C$_{24}$H$_{20}$Si (P$\bar{4}$2$_1$c, #114), -0.5% biaxial strain parallel to (110) by HSE06+D3 → calculated band gap E$_g$ 5.0 eV
BaPdAs (barium palladium arsenide) (P$\bar{6}$m2, #187) by GW (G0W0@PBEsol) → calculated band gap E$_g$ 0.0 eV
CdNi$_2$Br$_6$ (cadmium nickel bromide) (P$\bar{3}$1m, #162) by r²SCAN+rVV10+SOC → net magnetization 0.4 μB/atom
intermetallic Hf$_5$Pd$_2$ (I4/mmm, #139) by PET-OMat-S (machine-learned potential) → E$_{form}$ -0.3 eV/atom
niobium pentafluoride (P4/n, #85), 6 GPa by vdW-DF → average volume per atom 12 A^3/atom [measured: NbF5 (C2/m) at ambient pressure: volume 14.72 Å³/atom (diffraction)]
MgNa$_2$SnSe$_4$ (magnesium sodium tin selenide) (I$\bar{4}$, #82) by HSE06 → average volume per atom 30 A^3/atom
ordered Ge$_{0.1875}$Si$_{0.8125}$ (R3m, #160) by PET-OMat-S (machine-learned potential) → average volume per atom 21 A^3/atom
AlB$_5$N$_6$ (P3m1, #156), 9 GPa by PBEsol (remark: without LO-TO splitting) → highest Γ-point phonon frequency 1274 cm⁻¹
V$_2$Sb (vanadium antimonide) (I4/mmm, #139) by rSCAN → E$_{form}$ -0.1 eV/atom
AgHF2 (P63/mmc), +1.6% biaxial strain in the (0001) plane by r2SCAN (remark: doubtful) → direction-averaged hole mass m$_h$ (harmonic mean) 5.185 m0
BaCaSnO$_4$ (barium calcium tin oxide) (Cmc2$_1$, #36) by rigid-ion Morse (force field) → lowest Γ-point phonon frequency excluding acoustic modes (imaginary reported as negative) -134.2 cm⁻¹
wurtzite zinc selenide by HSE06 → average volume per atom 23 A^3/atom [measured: volume 22.39 Å³/atom (diffraction)]
IrHgSe$_4$ (iridium mercury selenide) (P2/m, #10), fixed IrHgS$_4$ cell by PBEsol → average nearest-neighbor distance 2.453 Å, average Se-site bond length (3 nearest neighbors) 2.494 Å
Te2O2SeS (Pm, #6) by rev-vdW-DF2 (remark: doubtful: it relaxed to a cell whose proportions differ from the given one's by over 8%) → E$_{form}$ -0.5 eV/atom
arsenic pentachloride (C2/m, #12) by HSE06+D3 (remark: doubtful) → direction-averaged hole mass m$_h$ (harmonic mean) 1.507 m0
intermetallic TaV$_2$Rh$_3$Ni$_6$ (C2/m, #12), +4.5% biaxial strain parallel to (100) by MACE-MPA-0 (machine-learned potential) → average volume per atom 13 A^3/atom
Zr9Pd11 (I4/m) by r2SCAN → average volume per atom 18 A^3/atom
MgZnGa2Al2O8 (Imm2), -1% biaxial strain in the (001) plane by PBEsol → average volume per atom 10 A^3/atom
GeO$_3$Ti (P4mm, #99), 8 GPa by PBEsol → average volume per atom 11 A^3/atom
TiV$_2$Ge$_2$ (titanium vanadium germanide) (P4/mbm, #127) by r2SCAN → average volume per atom 15 A^3/atom
GeSi13 (Cm) by GFN1-xTB (tight binding) → direction-averaged hole mass m$_h$ (harmonic mean) 0.286 m0
Cu$_2$O$_2$S$_2$Sr$_2$Zn (I4/mmm, #139) by HSE06 → calculated band gap E$_g$ 2.3 eV [measured: band gap 2.7 eV]
ordered Sr$_{0.5}$Ca$_{0.5}$SnO$_3$ (Pmn2$_1$, #31) by SevenNet-0 (machine-learned potential) → average volume per atom 13 A^3/atom
intermetallic Ir$_3$Co$_4$Pt (P4mm, #99) by r2SCAN (remark: doubtful) → average volume per atom 13 A^3/atom
ordered Sn$_{0.25}$Ge$_{0.5}$Si$_{0.25}$O$_2$ (Cmmm, #65), [010] axis strained uniaxially by +0.8% by mBJ → electron effective mass m* 0.32 m0
intermetallic V$_2$Pt$_3$ (Immm, #71) by r2SCAN → E$_{form}$ -0.6 eV/atom
C14H8S2 (P21/c), at 2 GPa by r²SCAN+D3(BJ) → average volume per atom 10 A^3/atom
YO$_2$ (yttrium oxide) (Fm$\bar{3}$m, #225) by r2SCAN → E$_{form}$ -2.9 eV/atom
ordered In$_{0.5}$Al$_{0.5}$P (P3m1, #156), fixed InAlAs$_2$ cell by GW (G0W0@HSE06) → calculated E$_g$ (direct) 2.015 eV [measured: In0.5Al0.5P (alloy, F-43m): smallest direct gap 2.61 eV (film, 6e+17 carriers per cm³, p-type cladding layer in laser structure, photoreflectance)]
Sr3Ta2TiO9 (P-3m1), -2.4% uniaxial strain along [11-20] by HSE06 → calculated band gap E$_g$ 0.0 eV
Pt$_3$Si (platinum silicide) (C2/m, #12), -3% biaxial strain parallel to (100) by HSE06 → N(E) within ~0.2 eV of E$_F$ 0.167 states/eV per atom, ΔE vs. the undeformed cell 28.83 meV atom⁻¹, mean biaxial stress (tension positive) -9.859 GPa
PS$_2$ (C2/m, #12), fixed AsS$_2$ cell by PBEsol+D3 → calculated E$_g$ (direct) 1.343 eV